Simulation summary

formula & space group & system & theory & remark & result & measured \\
\hline
cubic boron arsenide & #216 & - & PBEsol on HSE06 bands + spin-orbit coupling & - & isotropically averaged electron mobility μe at 300 K 1352 cm²/(V s); mean mobility of electrons parallel to the strained plane at T = 300 K 1352 cm²/(V s); μe at 300 K (⊥ strained plane) 1352 cm²/(V s); directionally averaged hole mobility at 300 K 2155 cm²/(V s); μp (∥ strained plane, avg., 300 K) 2155 cm²/(V s); out-of-plane hole mobility at 300 K (normal to the strain plane) 2155 cm²/(V s) & - \\
zinc-blende beryllium selenide & #216 & +1.5% uniaxial strain along [111] & DFT (PBEsol) & - & a 5.152 Å; density 4.274 g/cc; ⟨dNN⟩ 2.226 Å; min. Be–1NN distance 2.226 Å; longest Be–X distance (X = first-shell neighbor) 2.245 Å; mean ε_trans -0.246 % & unstrained BeSe (zincblende, F-43m): a = 5.11 Å, density = 4.32 g/cm³ (calculated density) \\
beta-lithium aluminide & #227 & +1.5% uniaxial strain along [111] & r2SCAN meta-GGA & doubtful & Drude plasma frequency for light polarized in the basal plane 2.358 eV & - \\
tetragonal Ru2GeTi & #123 & - & DFT-LDA & - & mean magnitude of the group velocity on the Fermi surface 3.415 10⁵ m/s & - \\
fluorite-type strontium chloride & #225 & - & DFT (PBEsol) & - & Voigt–Reuss–Hill shear modulus 15.16 GPa; Young's modulus E in the Hill approximation 40.26 GPa; C11 73.86 GPa; C12 21.40 GPa; C44 10.33 GPa & shear modulus = 14.69 GPa (fluorite, 300 K, Hill average from single-crystal constants, resonance), C11 = 70.2 GPa, C12 = 16.4 GPa, C44 = 9.72 GPa \\
Ca2Sb & I4/mmm & on the lattice of Ca2Bi & DFT (PBEsol) & - & ⟨dNN⟩ 3.223 Å; average distance from the Sb site to its 9 nearest neighbors 3.356 Å & - \\
chalcopyrite silver aluminum telluride & - & - & PET-OMAD-S (machine-learned potential) & - & bulk modulus B0 47 GPa & - \\
normal spinel magnesium aluminate & - & at 4.5 GPa & DFT (PBEsol) & without LO-TO splitting & ω_max(Γ) 766 1/cm & MgAl2O4 (cubic spinel, Fd-3m) at ambient pressure: highest zone-centre phonon = 768 cm⁻¹ (single crystal, confocal Raman) \\
zinc-blende aluminum arsenide & #216 & - & PBE+D4 & - & average volume per atom 23 Å^3/atom & volume = 22.67 Å³/atom (diffraction) \\
Mg3PbS4 & Pm-3m & - & MACE-MPA-0 (machine-learned potential) & - & average volume per atom 21 Å^3/atom & - \\
cubic TiPtSi & #216 & - & DFT-LDA & - & average volume per atom 16 Å^3/atom & - \\
rhombohedral NaTlSe2 & #166 & - & r²SCAN0 & - & calculated energy band gap 1.6 eV & - \\
trigonal WMoGe & #156 & - & PET-OMat-S (machine-learned potential) & - & average volume per atom 16 Å^3/atom & - \\
rock-salt scandium arsenide & #225 & at 4 GPa & r2SCAN meta-GGA & - & electronic DOS in a window of about ±0.2 eV centered on the Fermi energy 0.110 states/eV per atom; direction-averaged Drude plasma frequency 2.824 eV; direction-averaged resistivity scaling figure of merit (ρ0λ) 46.89 10⁻¹⁶ Ω m² & - \\
rhombohedral RbYS2 & #166 & - & optB88-vdW & - & average volume per atom 27 Å^3/atom & volume = 26.95 Å³/atom (302 K, diffraction) \\
tetragonal TiMoN & #109 & - & DFT (PBE) & - & electronic DOS in a window of about ±0.2 eV centered on the Fermi energy 0.831 states/eV per atom & - \\
cubic K2Te (potassium telluride) & #225 & - & DFT (PBEsol) & without LO-TO splitting & ω_max(Γ) 112 1/cm & - \\
tetragonal KNaTe & #129 & - & DFT (PBEsol) & - & electron effective mass 0.22 m_0 & - \\
trigonal Mg3Sb2 (magnesium antimonide) & #164 & +2% uniaxial strain along [11-20], other dimensions held & r2SCAN meta-GGA & - & E_strain 2.542 meV/atom; longitudinal stress in uniaxial tension (+) or compression (−) 1.540 GPa & - \\
cubic Li8TeO3 & #221 & - & PET-MAD-S 1.6 (machine-learned potential) & doubtful: the cell is unstable against strain in DFT & Voigt–Reuss–Hill shear modulus 16.89 GPa; Young's modulus E in the Hill approximation 45.89 GPa; VRH Poisson's ratio 0.358; speed of sound (longitudinal, polycrystalline) 5.240 km/s; shear sound speed (polycrystalline) 2.463 km/s; θD from the mean sound velocity 365.8 K & - \\
rock-salt barium sulfide & - & at 4 GPa & PBEsol on HSE06 bands + spin-orbit coupling & - & isotropically averaged electron mobility μe at 300 K 52.61 cm²/(V s) & - \\
rhombohedral Ni3Sn2P2 & #166 & - & r2SCAN meta-GGA & - & average volume per atom 15 Å^3/atom & - \\
cristobalite-type boron arsenate & - & +0.5% biaxial strain in the (001) plane & r2SCAN meta-GGA & - & calculated smallest direct gap 5.841 eV & - \\
cubic InB3N4 & #215 & - & DFT (PBE) & without LO-TO splitting & ω_max(Γ) 978 1/cm & - \\
monoclinic Ca6As2PI3 & #12 & - & DFT (PBEsol) & - & speed of sound (longitudinal, polycrystalline) 4.113 km/s; shear sound speed (polycrystalline) 2.400 km/s; θD from the mean sound velocity 256.6 K & - \\
rock-salt lanthanum monoselenide & #225 & - & LDA (VWN) & - & electronic DOS in a window of about ±0.2 eV centered on the Fermi energy 0.609 states/eV per atom; mean magnitude of the group velocity on the Fermi surface 6.700 10⁵ m/s & - \\
rutile tin dioxide & #136 & started as rutile & PET-OMAD-S (machine-learned potential) & - & average volume per atom 12 Å^3/atom & volume = 11.91 Å³/atom (diffraction) \\
AlB2-type vanadium diboride & - & at 5 GPa & DFT (PBEsol) & - & bulk modulus B0 319 GPa & VB2 (P6/mmm) at ambient pressure: bulk modulus = 286 GPa \\
wurtzite CdSe & P63mc & - & rSCAN & - & average volume per atom 29 Å^3/atom & volume = 28.05 Å³/atom (diffraction) \\
alpha-magnesium hydride & - & - & GW (G₀W₀@PBE) & - & calculated smallest direct gap 6.727 eV & - \\
hexagonal Ag3Cu3Sn2 & #187 & - & DFT (PBE) & - & electronic DOS in a window of about ±0.2 eV centered on the Fermi energy 0.283 states/eV per atom & - \\
sulvanite-type copper vanadium selenide & - & - & r2SCAN meta-GGA & - & hole conductivity effective mass (directional harmonic mean) 0.608 m_0 & - \\